First-principles data

## Al5As2InP4 (P1)
MACE-MPA-0+D3(BJ) (machine-learned potential) results
E_f: -0.5 eV/atom

## Ti5CoIn2N2 (I4/mmm), Zr substituting for Ti (site 2 of 2), 5% Zr
HSE06 results
remark: not the ground state
cell spin magnetic moment: 12.61 μB
highest spin magnetic moment among all atomic sites: 1.566 μB

## GaAl3O6 (R-3), (11-20) surface, 4.8 Å film
PET-MAD-S 1.6 (machine-learned potential) results
surface energy σ: 1.4 J m-2

## Ga5BP6 (P3m1), neutral B-on-Ga antisite (site 2 of 5), 36-atom cell
r²SCAN results
mean outward displacement of first-shell atoms from the defect site: -0.277 Å
largest displacement magnitude among host-lattice atoms: 0.297 Å

## Cu2F5Li(001) (Cmcm), thickness t = 9.7 Å
r²SCAN results
surface energy σ: 0.4 J m-2

## LaOSbZn, thin film exposing the (100) face, thickness ≈ 8 Å, indices referred to the ordered cell, Bi substituted for the outermost Sb
PBEsol results
E_vac − E_VBM: 2.8 eV

## BaNiO3-type BaS3Ti
PBE results
E_f: -1.7 eV/atom

## AlGa3N2P2 (P3m1), neutral nitrogen vacancy (next to 4 Ga), 32-atom supercell
r²SCAN results
theoretical energy gap between occupied and unoccupied states: 0.000 eV

## Th2S3-type O3Ti2(100) (Pnma), thickness t = 3.9 Å
LDA+U results
E_vac − E_CBM: 4.1 eV

## O16Pb3Sn9 (C222)
MACE-MPA-0 (machine-learned potential) results
G_VRH: 14.99 GPa
Young's modulus (Voigt–Reuss–Hill average): 40.41 GPa
max. Γ phonon freq. (computed cell): 516.7 cm-1
E_mix (ref. Pb3O4 and Sn3O4, both P42/mbc): 138.3 meV atom⁻¹
Poisson's ratio (Hill): 0.347
aggregate compressional wave velocity V_P: 3.194 km/s

## Ge2SnSiO8 (P1)
PBE results
E_f: -1.7 eV/atom

## L12 Co3Ta(111) (Pm-3m), thickness t = 10.4 Å
PBEsol results
average nearest-neighbor distance: 2.497 Å
separation of the film's two opposite outermost atomic planes: 8.205 Å
minimum interatomic distance: 2.483 Å

## InO3Sc (R3c)
PBEsol results
electron band mass: 0.39 mₑ

## ScGe2NbO8 (I-4), neutral Nb-on-Ge antisite (site 1 of 2), 24-atom cell
PBEsol results
remark: doubtful
cell spin magnetic moment: 1 μB
highest spin magnetic moment among all atomic sites: 0.360 μB

## GeSb4Se8Sn, two-dimensional crystal
PBEsol results
average nearest-neighbor distance: 2.788 Å
thickness excluding van der Waals radii: 10.20 Å
a-axis length: 4.008 Å
unit-cell edge length b: 6.965 Å
Se–neighbour distance averaged over the 3 closest atoms: 2.819 Å

## 3R-MoS2 (R3m)
LDA results
mean atomic volume: 17 Å^3/atom
experiment: volume = 17.68 Å³/atom (diffraction)